| Crystal | Space group | Case | Method | Volume per atom [Å^3/atom] | experimental value |
|---|---|---|---|---|---|
| ScInN2 | P4/mmm | -2% biaxial strain in the (001) plane | PET-OMat-S (machine-learned potential) | 12 | - |
| Li | Fm-3m | +3.6% biaxial strain in the (110) plane | DFT (r2SCAN) | 22 | unstrained Li (Fm-3m): volume = 21.35 Å³/atom (diffraction) |